DFT results

Crystal, Space group, System, Functional, Remark, Result, observed
4H-SnS2, P63mc, "sheet, 2 layers", HSE06@PBE, -, VBM depth below vacuum 7.27 eV, SnS2 (P-3m1): ionisation energy = 6.54 eV
chalcopyrite ZnGeAs2, I-42d, "neutral As-on-Ge antisite, 32-atom cell, from the pure elements", GGA-PBE, doubtful: it includes the strain energy of another functional's geometry, E_form 1.00 eV, -
Ti6BSi2, "P-62m, hexagonal", -, r²SCAN, -, V/N 14.6 Å^3/atom, volume = 14.86 Å³/atom (diffraction)
B1 cadmium monoxide, -, -, GGA-PBEsol, -, lattice constant a 4.703 Å; crystallographic density D_x 8.201 g/cm³; average nearest-neighbor distance 2.351 Å; shortest nearest-neighbor distance 2.351 Å, "a = 4.7 Å, density = 8150 kg/m³ (cubic, 298 K)"
Sn3SiGeC3, "P3m1, trigonal", -, revPBE, -, DOS at E_F 0.201 states/eV per atom, -
rhombohedral tungsten(IV) sulfide, -, -, PBE0@PBE, -, calculated band-gap energy 2.00 eV, optical gap = 2.07 eV (3R)
BeGeS3, R3m, -, PBE+D3(BJ), -, lattice constant a 3.423 Å; unit-cell parameter c 27.47 Å, -
antifluorite dimagnesium germanide, "Fm-3m, cubic", -, r²SCAN, -, V/N 21.5 Å^3/atom, -
β-cobalt metal, -, -, GGA-PBE, -, electronic density of states near the Fermi level (within about 0.4 eV) 1.095 states/eV per atom; DOS spin polarization near E_F -71.94 %; max. atomic spin moment m_s 1.741 μB, "Co (cubic close-packed (fcc), nanocrystalline, Fm-3m): ordered moment = 1.8 μB (film, 21.6 nm, for Co, 300 K, SQUID magnetometry)"
Co2ZrSi2, I4/mmm, "(100) surface, 3.7 Å film", r²SCAN, doubtful: it includes the strain energy of another functional's geometry, surface energy γ 2.60 J m⁻², -
InGa3As4, Cm, -, HSE, -, calculated largest eigenvalue gap in the neighborhood of the Fermi level 0.770 eV; calculated HOMO-LUMO gap 0.770 eV, "In0.25Ga0.75As (alloy, F-43m): band gap = 1.18 eV (film, strained on GaAs, optical measurement)"
Ca2SbCl, "P3m1, trigonal", -, HSE06@PBE, -, calculated minimum vertical band gap 1.919 eV, -
(001) rock-salt scandium(III) nitride surface, "Fm-3m, cubic", 6.8 Å thick film, LAK, -, calculated band-gap energy 0.75 eV, bulk ScN (Fm-3m): band gap = 0.9 eV
Ni3Ti3BSi2, "P-62m, hexagonal", -, GGA-PBEsol, -, V/N 12.0 Å^3/atom, -
HfSe2, -, "sheet, under -0.8% of biaxial strain in its plane", GGA-PBE, -, electron affinity (EA) 4.97 eV, -
Ce2NAs, -, "(11-20) thin film, roughly 8 angstroms thick, using the ordered phase's crystallographic axes", r²SCAN, -, electronic density of states near the Fermi level (within about 0.2 eV) 2.437 states/eV per atom, -
(11-20) BiTlSeTe surface, "R3m, rhombohedral", 4.4 Å thick film, HSE06@PBE, -, VBM depth below vacuum 5.07 eV, -
(110) L10 CuNi surface, -, 10.6 Å thick film, BLYP, -, workfunction 4.37 eV, -
(110) GaInPt surface, "F-43m, cubic", 4.4 Å thick film, WC, doubtful, electronic density of states near the Fermi level (within about 0.2 eV) 0.540 states/eV per atom, -
hafnium germanate (HfGeO4), "Cmmm, orthorhombic", "(010) facet, 10.0 Å thick film", GGA-PBEsol, -, electron affinity (EA) 6.41 eV, -
ordered W0.5Mo0.5O2, "Cmmm, orthorhombic", -, GGA-PBEsol, -, electronic density of states near the Fermi level (within about 0.2 eV) 0.286 states/eV per atom, -
Pt3PdTi4Ge4, "P-43m, cubic", "neutral Pd-on-Ge antisite defect (Pd_Ge), 24-atom supercell, elemental reference states", GGA-PBEsol, -, E_form 2.56 eV, -
MoVN2, "P-3m1, trigonal", -, DFT-LDA, doubtful: it includes the strain energy of another functional's geometry, formation energy -1.17 eV atom⁻¹, -
D0a Ni3Nb, -, -, GGA-PBE, -, V/N 12.4 Å^3/atom, volume = 12.44 Å³/atom (diffraction)